Computed values

CdO (cadmium oxide) in P6$_3$mc, under 8 GPa
functional: r2SCAN0
calculated band gap: 1.9 eV
expt.: CdO (Fm-3m): optical gap 2.3 eV (undoped)

Pd-Cu compound PdCu in Pmmn
functional: HSE
calculated band gap: 0.0 eV
expt.: PdCu (Pm-3m): band gap 0 eV (metallic, no gap)

BaGa4O7 in Pmn21, -0.5% biaxial strain in the (001) plane
functional: HSE
calculated band gap: 4.7 eV

Cd2Zn2SSe3 in P3m1
functional: WC
calculated band gap: 0.8 eV

tetragonal SrHfO$_3$, under 3 GPa
functional: GGA-PBEsol
calculated band gap: 4.1 eV
expt.: SrHfO3 (cubic perovskite, Pm-3m) at ambient pressure: band gap 6.1 eV

PbSiOSe$_2$ in P2$_1$2$_1$2$_1$
functional: vdW-DF-cx
calculated band gap: 1.7 eV

V$_2$CSb in P6$_3$/mmc, +3% (0001) biaxial strain
functional: HSE
calculated band gap: 0.0 eV

V-Cr-Mn compound V$_8$CrMn in C2/m
functional: HSE
calculated band gap: 0.0 eV

ordered NaIn$_{0.5}$Al$_{0.5}$Se$_2$ in I-4
functional: HSE
calculated band gap: 3.0 eV

HgInTeI in P3m1, +0.8% (0001) biaxial strain
functional: DD-RSH-CAM
calculated band gap: 1.5 eV

MoP$_2$ (molybdenum phosphide) in Cmc2$_1$, under 12 GPa
functional: HSE
calculated band gap: 0.0 eV
expt.: MoP2 (orthorhombic Cmc21) at ambient pressure: band gap 0 eV (metallic, no gap)

Cs$_2$ScAgH$_6$ (cesium scandium silver hydride) in Fm-3m
functional: BEEF-vdW
calculated band gap: 2.2 eV

Fe-Ir compound FeIr$_3$ in Pm-3m, constrained to the UIr$_3$ lattice
functional: r²SCAN
calculated band gap: 0.0 eV

Ga$_2$SiSe in Pmm2
functional: HSE
calculated band gap: 1.0 eV

TaNbSi3C5 in P3m1
functional: HSE
calculated band gap: 0.0 eV

C$_8$H$_{16}$N$_2$O$_8$S$_2$ in P-1, -1.5% [001] uniaxial strain, lateral dimensions fixed
functional: HISS
calculated band gap: 5.4 eV

Li$_5$PTe in P4/mmm, constrained to the Li$_5$PSe lattice
functional: HSE12
calculated band gap: 2.0 eV

PbRuO$_3$ (lead ruthenium oxide) in P2$_1$/m
functional: HSE
calculated band gap: 1.2 eV

Gd-Zn-Ga compound Gd$_9$ZnGa$_2$ in Cmmm
functional: HSE
calculated band gap: 0.0 eV

CaV$_2$O$_6$ (calcium vanadium oxide) in C2/m, +2.4% (001) biaxial strain
functional: GGA-PBEsol
calculated band gap: 2.7 eV

Ir-Pt-Cu compound IrPt$_2$Cu$_3$ in Pmmm
functional: HSE12s
calculated band gap: 0.0 eV

Cs2HfF4Br2 in C2/m
functional: TM
remark: doubtful: it relaxed to a cell whose proportions differ from the given one's by over 8%
calculated band gap: 5.1 eV

Y6WS12 in R-3, -1.6% biaxial strain in the (0001) plane
functional: GLLB-SC
calculated band gap: 1.2 eV

ordered Ba$_{0.5}$Sr$_{0.5}$Al$_2$O$_4$ in P1
functional: HSE
calculated band gap: 5.9 eV

Pb$_2$IrO$_4$ (lead iridium oxide) in P4/mmm
functional: vdW-DF-cx
calculated band gap: 0.0 eV

ScIn$_3$Se$_4$Te$_2$ in Cm, constrained to the ScSb$_3$Se$_4$Te$_2$ lattice
functional: DFT-LDA
calculated band gap: 0.0 eV

KSnAs (potassium tin arsenide) in P6$_3$mc, constrained to the KSnSb lattice
functional: HSE06@PBE
calculated band gap: 0.4 eV
expt.: unstrained KSnAs (P63mc): optical gap 0.65 eV (from a Tauc plot for an indirect gap, at an unstated temperature, by diffuse reflectance)

Rb2GeSb2 in Ibam, on the lattice of Rb2SnSb2
functional: HSE
calculated band gap: 1.1 eV

MnZn2Al6 in P-62c
functional: HSE
calculated band gap: 0.0 eV

Ag5F4Cl in I4/m
functional: GGA-PBEsol
calculated band gap: 0.0 eV

ordered Ba$_{0.5}$Sr$_{0.5}$SbO$_3$ in Cm, constrained to the BaSrBi$_2$O$_6$ lattice
functional: HSE
calculated band gap: 1.8 eV

C14 TiCr2 in P63/mmc
functional: WC
calculated band gap: 0.0 eV